{"formula": "Sr2TiNbO6", "sg": "P4/mmm", "case": "-2.4% biaxial strain in the (110) plane, other dimensions held", "xc": "DFT (PBEsol)", "mean nearest-neighbour distance [Å]": 2.087, "shortest center-to-vertex distance in the Ti coordination polyhedron [Å]": 1.912, "longest Ti–X distance (X = first-shell neighbor) [Å]": 1.958}
{"formula": "Hf2GeO6", "sg": "I4/mmm", "xc": "DFT (PBEsol)", "average volume per atom [Å³/atom]": 10.2}
{"formula": "MnZn3", "sg": "Pm-3m", "xc": "SevenNet-0 (machine-learned potential)", "remark": "not the ground state", "K0 [GPa]": 72}
{"formula": "Mg3SeTe2", "sg": "P3m1, No. 156", "xc": "mBJ", "directionally averaged hole effective mass (harmonic mean) [m_e]": 0.603}
{"formula": "GeSi3", "sg": "Cm", "case": "+2% uniaxial strain along [001], other dimensions held", "xc": "RPBE", "directionally averaged hole effective mass (harmonic mean) [m_e]": 0.261}
{"formula": "Cl6CsGeNa", "sg": "F-43m, No. 216", "xc": "PET-MAD-S 1.6 (machine-learned potential)", "remark": "without LO-TO splitting", "maximum zone-center phonon frequency (no LO-TO splitting) [cm⁻¹]": 311}
{"formula": "magnesium aluminium oxide (MgAl2O4)", "sg": "R3m, No. 160", "case": "-1.5% biaxial strain parallel to (0001)", "xc": "HSE06@PBE", "theoretical energy gap [eV]": 6.32}
{"formula": "vanadium(IV) oxide (VO2)", "sg": "I4/m, No. 87", "case": "at 15 GPa", "xc": "DFT (PBEsol)", "theoretical energy gap [eV]": 0.00, "experiment": "VO2 (P21/c) at ambient pressure: band gap 0.7 eV (300 K)"}
{"formula": "Mn2O6SnTi", "sg": "R3, No. 146", "xc": "MACE-MPA-0 (machine-learned potential)", "K0 [GPa]": 163}
{"formula": "palladium diselenide (PdSe2)", "sg": "Pbca, No. 61", "xc": "optB88-vdW", "remark": "doubtful: the cell's symmetry or starting geometry may have kept it from a lower structure", "average volume per atom [Å³/atom]": 21.0, "experiment": "volume 21.20 Å³/atom (diffraction)"}
{"formula": "Mg4SSeTe2", "sg": "Pm, No. 6", "case": "at 0.5 GPa", "xc": "PET-OMAD-S (machine-learned potential)", "average volume per atom [Å³/atom]": 28.2}
{"formula": "ordered Zr0.75Hf0.25O2", "sg": "Amm2, No. 38", "case": "+1.5% biaxial strain parallel to (001)", "xc": "HSE06@PBE", "theoretical energy gap [eV]": 5.86}